First-principles data

ordered Cd₀.₂₅Zn₀.₇₅S₀.₅Se₀.₅(112̄0) surface [P3m1, trigonal], film 6.0 angstroms in thickness
functional: revPBE
ionization potential: 5.85 eV

diamond (carbon), (1 1 1) face, H-terminated 8.2 Å slab
functional: DFT (PBEsol)
ionization potential: 3.66 eV

cesium hexaiodostannate (Cs₂SnI₆) [Fm3̄m, cubic], (1 1 1) face, film 20.0 angstroms in thickness
functional: PBEsol+D3
ionization potential: 5.53 eV
measured: Cs2SnI6 (Fm-3m): ionisation energy 5.94 eV (powder, 300 K, UPS)

ordered Sn₀.₅Si₀.₅O₂(0 1 0) surface [Cmmm, orthorhombic], film 9.7 angstroms in thickness
functional: DFT (PBEsol)
ionization potential: 7.02 eV